DFT results

1. Bi1 Sb1 Se3, phosphorus at the selenium position (next to 3 Sb) in a sheet, sublattice concentration 1/21: HSEsol calculated widest gap near the Fermi level 0.764 eV, calculated gap between filled and empty levels 0.108 eV, net spin moment of the cell 1 μB, largest spin moment on one atom 0.095 μB
2. Hf2N2S in P-3m1: HSE06 hybrid DFT calculated widest gap near the Fermi level 1.824 eV, calculated gap between filled and empty levels 1.824 eV
3. monoclinic Ga1 In1 O3 in Cm, monoclinic, neutral vacant indium site (4-fold site), supercell size: 30 atoms: HSE06@PBE (remark: doubtful) calculated widest gap near the Fermi level 0.964 eV [lab value: undoped Ga1 In1 O3 (β-Ga2O3 type, C2/m): band gap = 3.3 eV (approximate)]
4. perovskite KMgF3 in Pm-3m, neutral K vacancy, 40-atom cell: HSE06 hybrid DFT calculated widest gap near the Fermi level 9.464 eV, calculated gap between filled and empty levels 0.000 eV, net spin moment of the cell 1 μB, largest spin moment on one atom 0.043 μB
5. Al2PAs in P-4m2: HSE06@PBE calculated widest gap near the Fermi level 1.903 eV, calculated gap between filled and empty levels 1.903 eV
6. cubic Br1 Cl1 Cu2 in P213, cubic: AM05 calculated widest gap near the Fermi level 0.562 eV, calculated gap between filled and empty levels 0.562 eV
7. tetragonal Mo1 O6 W1 in P4mm, tetragonal, neutral vacant oxygen site (next to 1 W), supercell size: 32 atoms: HSE06 hybrid DFT (remark: doubtful: the moment doesn't fit the electron count, so bands are partly filled on this k-mesh) calculated widest gap near the Fermi level 0.855 eV, calculated gap between filled and empty levels 0.000 eV, net spin moment of the cell 1.496 μB, largest spin moment on one atom 0.230 μB
8. beta-K2CO3, neutral vacant carbon site, supercell size: 36 atoms: DFT (PBEsol) calculated widest gap near the Fermi level 2.493 eV, calculated gap between filled and empty levels 2.493 eV
9. Zn5S4Se in I-4: LAK calculated widest gap near the Fermi level 2.845 eV, calculated gap between filled and empty levels 2.845 eV
10. rhombohedral Al2 N7 Sc5 in R-3m, rhombohedral, oxygen at the nitrogen position (site 4 of 4), doped with 14.3% oxygen: WC calculated widest gap near the Fermi level 0.352 eV, calculated gap between filled and empty levels 0.000 eV
11. tetragonal Mg1 O2 Zn1 in P4/mmm, tetragonal, neutral vacant oxygen site (next to 2 Mg and 4 Zn), supercell size: 32 atoms: HSE06+D3(BJ) calculated widest gap near the Fermi level 2.946 eV, calculated gap between filled and empty levels 2.946 eV [lab value: Mg0.5Zn0.5O (alloy): band gap = 4.5 eV (film)]
12. α-quartz SiO2: DFT (PBEsol) calculated widest gap near the Fermi level 5.617 eV, calculated gap between filled and empty levels 5.617 eV [lab value: band gap = 9.0 eV (quartz, approximate)]
13. WMoSTe3 in P3m1, neutral W-on-Te antisite (site 2 of 3), 24-atom cell: HSEsol calculated widest gap near the Fermi level 0.341 eV, calculated gap between filled and empty levels 0.258 eV
14. FeSbAs in Pmn21: r2SCAN meta-GGA calculated widest gap near the Fermi level 0.227 eV, calculated gap between filled and empty levels 0.227 eV
15. monoclinic O4 Si1 Ti1 in P2, monoclinic, neutral vacant oxygen site (site 6 of 6), supercell size: 36 atoms: HSE03 calculated widest gap near the Fermi level 3.408 eV, calculated gap between filled and empty levels 3.408 eV
16. LiOH, neutral Li vacancy in a sheet, 24-atom cell: SCAN calculated widest gap near the Fermi level 4.333 eV, calculated gap between filled and empty levels 0.000 eV
17. MgLa2GeO6 in Pmm2: PBE0 calculated widest gap near the Fermi level 5.683 eV, calculated gap between filled and empty levels 5.683 eV
18. triclinic In2 O5 P1 in P-1, triclinic: r2SCAN meta-GGA calculated widest gap near the Fermi level 2.746 eV, calculated gap between filled and empty levels 2.746 eV
19. trigonal Al1 In1 N4 Sc2 in P3m1, trigonal: SCAN calculated widest gap near the Fermi level 2.093 eV, calculated gap between filled and empty levels 2.093 eV
20. Mg1 P2 S6 Sn1, nanosheet: HSE06 hybrid DFT calculated widest gap near the Fermi level 2.681 eV, calculated gap between filled and empty levels 2.681 eV
21. monoclinic Nb1 O5 V1 in Cm, monoclinic, neutral vacant oxygen site (next to 1 Nb and 2 V), supercell size: 28 atoms: DFT (PBEsol) calculated widest gap near the Fermi level 1.552 eV, calculated gap between filled and empty levels 0.017 eV
22. tetragonal Cl4 K2 Pt1 in P4/mmm, tetragonal: r2SCAN meta-GGA calculated widest gap near the Fermi level 2.166 eV, calculated gap between filled and empty levels 2.166 eV
23. monoclinic Br3 Cl3 La2 in Pm, monoclinic: HSE06 hybrid DFT calculated widest gap near the Fermi level 5.039 eV, calculated gap between filled and empty levels 5.039 eV
24. rhombohedral Cd2 Se1 Te1 in R3m, rhombohedral: r2SCAN+D4 calculated widest gap near the Fermi level 0.636 eV, calculated gap between filled and empty levels 0.636 eV
25. monoclinic Ge1 Si7 in Pm, monoclinic: DFT-LDA calculated widest gap near the Fermi level 0.257 eV, calculated gap between filled and empty levels 0.257 eV
26. orthorhombic Al1 P1 in Imm2, orthorhombic, biaxially strained by -1% in the (110) plane: r2SCAN meta-GGA calculated widest gap near the Fermi level 1.804 eV, calculated gap between filled and empty levels 1.804 eV [lab value: unstrained Al1 P1 (F-43m): band gap = 2.45 eV (300 K, indirect absorption edge)]
27. trigonal Ga1 P1 in P3m1, trigonal, tin at the gallium position, biaxial ε∥ = +0.75% on (0001), doping level 1/18: PBEsol+D3(BJ) calculated widest gap near the Fermi level 0.977 eV, calculated gap between filled and empty levels 0.000 eV [lab value: undoped Ga1 P1 (sphalerite, F-43m): band gap = 2.24 eV (298 K)]
28. orthorhombic Al4 As3 Sb1 in Pmm2, orthorhombic, selenium at the antimony position, sublattice concentration 1/4: PBE+D3(BJ) calculated widest gap near the Fermi level 0.950 eV, calculated gap between filled and empty levels 0.000 eV
29. NaSnP in P63mc, neutral Na vacancy, 24-atom cell: LAK calculated widest gap near the Fermi level 1.108 eV, calculated gap between filled and empty levels 0.000 eV [lab value: undoped NaSnP (P63mc): band gap = 0.95 eV (powder, diffuse reflectance)]
30. Ga3Al4P7 in R3m: BLYP calculated widest gap near the Fermi level 1.797 eV, calculated gap between filled and empty levels 1.797 eV
31. monoclinic Cd1 Mg1 O3 Zn1 in Cm, monoclinic, nickel at the zinc position, sublattice concentration 1/6: r2SCAN+rVV10 calculated widest gap near the Fermi level 0.532 eV, calculated gap between filled and empty levels 0.000 eV
32. tetragonal F2 Sr1 in I4/mmm, tetragonal, neutral interstitial strontium, 24-atom supercell at -2.25% (001) epitaxial strain: HSE06 hybrid DFT calculated widest gap near the Fermi level 8.235 eV, calculated gap between filled and empty levels 0.946 eV